- Hf3MoN6 (Ia-3, #206): r2SCAN calculated E_g (direct) 0.94 eV
- Na2Cd2OTe2 (I4/mmm, #139): PBEsol calculated E_g (direct) 1.31 eV
- SnO (P21/c, #14): HSE06 calculated E_g (direct) 1.72 eV, calculated band gap in the presence of spin-orbit coupling 1.72 eV [lab value: SnO (P4/nmm): smallest direct gap = 2.5 eV, band gap = 0.7 eV]
- ScInO3 (R-3, #148): HSE06 calculated E_g (direct) 5.09 eV
- ZnTe (F-43m): HSE06+D3 calculated E_g (direct) 2.43 eV, volumetric mass density 5.81 g/cc, ΔE vs. competing phases -322 meV/atom [lab value: band gap = 2.3 eV (300 K), density = 5.54 g/cm³ (zinc blende)]
- Sr3Ca2O5 (P4/nmm, #129): r2SCAN calculated E_g (direct) 3.76 eV
- BaAl2ZrO6 (I4/mmm, #139): r2SCAN calculated E_g (direct) 3.33 eV
- SiO2 (C2/m, #12): r2SCAN+U+rVV10 calculated E_g (direct) 6.12 eV [lab value: SiO2 (P42/mnm): optical gap = 8.75 eV (single crystal, 290 K, optical absorption threshold)]
- Ca6La2NiMn3Ge4O24 (R-3, #148): HSE06 calculated E_g (direct) 2.08 eV
- GaAlO3 (R-3, #148): r2SCAN calculated E_g (direct) 5.13 eV [lab value: GaAlO3 (alloy, R-3c): band gap = 6.45 eV (film, XPS energy-loss onset)]
- SnPO3Cl3 (C2/m, #12): HSE06 calculated E_g (direct) 4.78 eV
- Sr2ZrSe4 (P21/c): r2SCAN+rVV10 calculated E_g (direct) 1.55 eV
- Fe3O4 (Imma): r2SCAN+U calculated E_g (direct) 0.58 eV
- Si3N4 (P-3m1, #164): HSE06 calculated E_g (direct) 5.67 eV [lab value: Si3N4 (cubic spinel, Fd-3m): band gap = 4.8 eV (powder, soft X-ray absorption and emission spectroscopy)]
- Cu2MoO5 (I41/a, #88): r2SCANh calculated E_g (direct) 2.53 eV, volumetric mass density 5.39 g/cc, ΔE vs. competing phases 60 meV/atom
- SrCo2GeO6 (P21/c, #14): r2SCAN+U calculated E_g (direct) 1.83 eV
- NaMnRuF6 (P42nm): r2SCANh calculated E_g (direct) 2.18 eV, volumetric mass density 4.18 g/cc
- La2AcMnPO3Se (P4/nmm, #129): HSE06 calculated E_g (direct) 1.87 eV, volumetric mass density 6.52 g/cc, ΔE vs. competing phases 10 meV/atom
- S (P2/c, #13): r2SCAN+D4 calculated E_g (direct) 1.98 eV
- CuV2O5 (Pmmn): r2SCAN+U calculated E_g (direct) 0.78 eV
- ilmenite AgSbO3: HSE06 calculated E_g (direct) 1.83 eV, calculated band gap in the presence of spin-orbit coupling 1.76 eV [lab value: optical gap = 2.5 eV (at room temperature, by spectroscopic ellipsometry, on a pressed pellet); AgSbO3 (Fd-3m): band gap = 2.3 eV (powder, spectroscopic ellipsometry)]
- In2Ge3Sb2 (Pm, #6): HSE06+D3 calculated E_g (direct) 0.10 eV, volumetric mass density 5.71 g/cc
- TlFeTe2 (P21/c): HSE06 calculated E_g (direct) 1.18 eV, calculated band gap in the presence of spin-orbit coupling 1.13 eV [lab value: TlFeTe2 (phase not stated): band gap = 0.42 eV (electrical conductivity vs temperature)]
- Ag5Fe3F14 (R-3m, #166): HSE06 calculated E_g (direct) 2.62 eV, volumetric mass density 5.01 g/cc, ΔE vs. competing phases 12 meV/atom